Simulation summary

Task: estimate the DFT-r2SCAN result for AlB2N2P (space group I-4m2) (+3% uniaxial strain along [110]).
Answer: calculated smallest valence-to-conduction band gap at the same k-point 1.514 eV

Task: estimate the evGW@r²SCAN result for ordered Mg0.25Zn0.75S0.75Te0.25 (space group P3m1).
Answer: calculated smallest valence-to-conduction band gap at the same k-point 1.841 eV

Q: What does HSE06+D3(BJ) give for ordered NbOI0.5Br1.5 (space group P1) (+2% uniaxial strain parallel to [010])?
A: The calculated smallest valence-to-conduction band gap at the same k-point is 1.920 eV, the strain energy per atom is 2.978 meV per atom and the uniaxial stress (tension positive) is 2.075 GPa.

Task: estimate the PBEsol0+SOC result for AgBr5Pb2 (space group C2/c) (at p = 1.5 GPa).
Answer: calculated smallest valence-to-conduction band gap at the same k-point 3.048 eV

Q: What does DFT-HSE06 give for ordered Sc0.75Al0.25N (space group Pm-3m) ((001) plane strained biaxially by +4.5%, remaining dimensions unchanged)?
A: The calculated smallest valence-to-conduction band gap at the same k-point is 1.518 eV, the strain energy per atom is 61.81 meV per atom and the average in-plane stress (tensile positive) is 18.34 GPa.

Task: estimate the r²SCAN+D3(BJ) result for Cl2GaI (space group P-1) (at p = 2 GPa).
Answer: calculated smallest valence-to-conduction band gap at the same k-point 3.468 eV

Q: What does evGW0@r²SCAN give for ordered CuIn0.5Ga0.5Te2 (space group I-4)?
A: The calculated smallest valence-to-conduction band gap at the same k-point is 1.604 eV.
In the lab, CuIn0.5Ga0.5Te2 (alloy, I-42d) shows a band gap of 1.27 eV (film, optical absorption).

Task: estimate the LMBJ result for CaLa2O6Ti (space group R3).
Answer: calculated smallest valence-to-conduction band gap at the same k-point 4.444 eV

Task: estimate the DFT-HSE06 result for BiILi2O6 (space group Fm-3m) (remark: doubtful: two programs disagree under PBEsol).
Answer: calculated smallest valence-to-conduction band gap at the same k-point 3.704 eV

Task: estimate the TASK result for Br2Cs2I4Th (space group C2/m).
Answer: calculated smallest valence-to-conduction band gap at the same k-point 4.099 eV

Q: What does r²SCAN+rVV10+SOC give for AgS4Sn2Y (space group P2/m)?
A: The calculated smallest valence-to-conduction band gap at the same k-point is 0.933 eV.

Task: estimate the HSEsol result for AlHfNaO4 (space group I-4).
Answer: calculated smallest valence-to-conduction band gap at the same k-point 5.737 eV and harmonic mean of the directional hole effective masses 3.555 m₀

Task: estimate the DFT-HSE06 result for AlHfLiPd (space group F-43m).
Answer: calculated smallest valence-to-conduction band gap at the same k-point 1.610 eV

Q: What does DFT (LDA) give for Pb2SnBr6 (space group R-3m) (at 3 GPa)?
A: The calculated smallest valence-to-conduction band gap at the same k-point is 1.642 eV.

Q: What does DFT-HSE06 give for cubic hafnium(IV) nitride?
A: The calculated smallest valence-to-conduction band gap at the same k-point is 1.953 eV.
In the lab, Hf3N4 (I-43d) shows a band gap of 1.8 eV (at an unstated temperature, by x-ray absorption and emission).

Q: What does DFT-HSE06 give for AlB2P3 (space group P3m1)?
A: The calculated smallest valence-to-conduction band gap at the same k-point is 2.255 eV.

Q: What does M08-SO give for 1T-hafnium diselenide (+1.5% (0001) biaxial strain)?
A: The calculated smallest valence-to-conduction band gap at the same k-point is 4.421 eV.
Measurements on unstrained HfSe2 (1T, P-3m1) find a smallest direct gap of 2.02 eV (reflectivity).

Q: What does GW (G0W0@r²SCAN) give for HfO6ScTa (space group P42nm) (+1.5% uniaxial strain parallel to [100])?
A: The calculated smallest valence-to-conduction band gap at the same k-point is 5.347 eV.

Q: What does DFT-r2SCAN give for AsCd2I (space group I-42d)?
A: The calculated smallest valence-to-conduction band gap at the same k-point is 1.124 eV.

Q: What does DFT-HSE06 give for ScPO4 (space group P21/c) (on the lattice of ScSbO4)?
A: The calculated smallest valence-to-conduction band gap at the same k-point is 4.071 eV.

Q: What does evGW0@r²SCAN give for Ge2BiGaSe5 (space group Cm)?
A: The calculated smallest valence-to-conduction band gap at the same k-point is 1.296 eV.

Q: What does HLE17 give for iron disilicide (space group P42/mnm) (remark: doubtful: the gap is so narrow that the bands may be crossed or inverted)?
A: The calculated smallest valence-to-conduction band gap at the same k-point is 1.031 eV.
As measured, FeSi2 (beta-FeSi2, Cmce) has a smallest direct gap of 0.89 eV (single crystal, 80 K, photoconductivity).

Q: What does DFT-HSE06 give for AgBr3Na2 (space group Immm) (cell parameters taken from Na2AgCl3)?
A: The calculated smallest valence-to-conduction band gap at the same k-point is 4.465 eV.

Q: What does DFT-r2SCAN give for BeCdSi2As4 (space group I-4)?
A: The calculated smallest valence-to-conduction band gap at the same k-point is 1.544 eV.

Task: estimate the DFT-PBEsol result for HgS2Sn (space group P-3m1) (remark: doubtful: the gap is so narrow that the bands may be crossed or inverted).
Answer: calculated smallest valence-to-conduction band gap at the same k-point 0.568 eV

Task: estimate the B3LYP result for CuLi2RbSe2 (space group I4mm).
Answer: calculated smallest valence-to-conduction band gap at the same k-point 4.249 eV and median photon energy hν for optical transitions 7.088 eV

Task: estimate the revPBE0 result for S3SbSc (space group R3c).
Answer: calculated smallest valence-to-conduction band gap at the same k-point 3.102 eV

Q: What does DFT-PBEsol give for orthorhombic tridymite (silica) (space group C2221) (-0.5% (001) biaxial strain)?
A: The calculated smallest valence-to-conduction band gap at the same k-point is 5.631 eV.
Measurements on unstrained SiO2 (P42/mnm) find an optical gap of 8.75 eV (single crystal, 290 K, optical absorption threshold).

Q: What does Hartree-Fock give for LiNiScSi (space group F-43m) (+1.2% (001) biaxial strain)?
A: The calculated smallest valence-to-conduction band gap at the same k-point is 3.990 eV.

Task: estimate the GLLB-SC result for strontium zinc oxide (space group Pnma) (at p = 8 GPa).
Answer: calculated smallest valence-to-conduction band gap at the same k-point 4.549 eV
In the lab, SrZnO2 (Pnma) shows a band gap of 3.95 eV (nanostructure, optical absorption edge).

Q: What does SCAN0 give for BaCu2S3SeSi (space group P1)?
A: The calculated smallest valence-to-conduction band gap at the same k-point is 3.430 eV.

Q: What does EV93 give for S2SeTe3Zn6 (space group P1)?
A: The calculated smallest valence-to-conduction band gap at the same k-point is 1.778 eV.